formula & symmetry & case & measured & method & remark & result \\
\hline
ZnSiN2(11-20) surface & P3m1, #156 & 9.1 Å thick & - & DFT-PBEsol & - & VBM depth below vacuum 5.18 eV \\
trirutile MgTa2O6 & - & - & volume 11.38 Å³/atom (diffraction) & DFT-PBEsol & - & average volume per atom 11.4 Å3/atom \\
PdAs2 & Pa-3, #205 & neutral As monovacancy, 24-atom host supercell, Pd-rich regime & - & DFT (LDA) & - & E_f 1.72 eV \\
ordered Mg0.25Zn0.75O & Amm2, #38 & neutral O monovacancy (next to 2 Mg and 2 Zn), 32-site supercell, all Δμ = 0 relative to the elemental phases & - & PBE+D3(BJ) & doubtful: it includes the strain energy of another functional's geometry & E_f 4.77 eV \\
MgGeN2 & R3m & - & MgGeN2 (Pna21): band gap 4.28 eV (film, optical transmittance) & DFT-HSE06 & - & theoretical largest energy gap near the Fermi level 1.448 eV; theoretical energy separation between the highest filled and lowest empty states 1.448 eV \\
BiSbSeTe2 & C2/m, #12 & sheet, 1L & - & MACE-MPA-0+D3(BJ) (machine-learned potential) & - & cleavage energy Ecl 0.43 J/m² \\
α-PbO2-type GeO2 & Pbcn, #60 & - & GeO2 (P42/mnm): volume 9.21 Å³/atom (diffraction) & SevenNet-0 (machine-learned potential) & - & average volume per atom 9.5 Å3/atom \\
CSi4 & C2/m, #12 & - & - & DFT-PBE & - & shortest interatomic distance d_min 1.439 angstrom \\
AlAg3 & Pm-3m, #221 & neutral Ag monovacancy, 32-atom host supercell, Al-rich regime & - & DFT-PBE & - & E_f 0.65 eV \\
ordered CdS0.5Se0.5(11-20) surface & P3m1, #156 & 4.3 Å thick & - & PBE+D3(BJ) & - & VBM depth below vacuum 6.03 eV \\
ordered Li2Se0.5S0.5 & P4/mmm, #123 & - & - & DFT-PBE & - & average volume per atom 16.7 Å3/atom \\
BaCaGa4P4 & P-3m1 & (11-20) surface, 7.9 Å film & - & DFT-PBE & - & nearest-neighbor distance averaged over all atoms 2.465 angstrom; distance between the top and bottom atomic planes of the slab 6.738 angstrom; shortest interatomic distance d_min 2.293 angstrom \\
marcasite FeS2 & Pnnm, #58 & neutral Fe monovacancy, 48-atom host supercell, Fe-rich regime & - & DFT-r2SCAN & - & E_f 2.96 eV \\
In2GaAlSb4 & R3m & (11-20) surface, 9.1 Å film & - & revPBE & - & electron affinity 3.54 eV \\
KCuMnS2(100) surface & I-4m2, #119 & 3.9 Å thick & - & DFT-PBEsol & - & nearest-neighbor distance averaged over all atoms 2.418 angstrom; distance between the top and bottom atomic planes of the slab 4.796 angstrom; shortest interatomic distance d_min 2.208 angstrom \\
thortveitite-type Cd2V2O7(110) surface & - & 16.6 Å thick & - & DFT-PBE & - & VBM depth below vacuum 7.16 eV \\
ordered Ca0.5Ba0.5S(11-20) surface & R-3m, #166 & 8.5 Å thick & - & HSE06@PBE & - & theoretical lowest direct band-gap energy E_dir 3.324 eV \\
W2SSe2Te & P3m1 & P substituting for Se (site 1 of 2), 1 in 8 & - & r2SCAN+D3(BJ) & - & unit cell dimension a 3.325 angstrom; lattice parameter c 12.98 angstrom; mean distance between the dopant and its 3 nearest neighbours 2.406 angstrom; relative change in volume per atom -1.099 % \\
CuO & - & (101) film, film thickness ~10 Å & - & DFT-PBEsol & - & electronic DOS in a window of about ±0.2 eV centered on the Fermi energy 0.613 states/eV per atom \\
IrRh2Al3 & C2/m, #12 & - & - & DFT-PBEsol & without LO-TO splitting & maximum zone-center phonon frequency (no LO-TO splitting) 359 1/cm \\
Ge2N2O & Cm, #8 & neutral O monovacancy, 30-site supercell, all Δμ = 0 relative to the elemental phases & - & MACE-MPA-0 (machine-learned potential) & - & E_f 3.65 eV \\
IrCuAl4 & R-3m, #166 & neutral H in an interstitial position, 24-site supercell, all Δμ = 0 relative to the elemental phases & - & DFT-PBE & - & E_f 0.40 eV \\
NbMo3Se8 & Pmm2, #25 & substitutional Cl impurity at the Se site (site 3 of 4), 1 out of 16 & - & rev-vdW-DF2 & - & substitution energy E_sub 0.12 eV \\
anatase-type SnO2 & I41/amd & Ti substituting for Sn, 1 in 10 & - & DFT (LDA) & doubtful & substitution energy E_sub -4.25 eV \\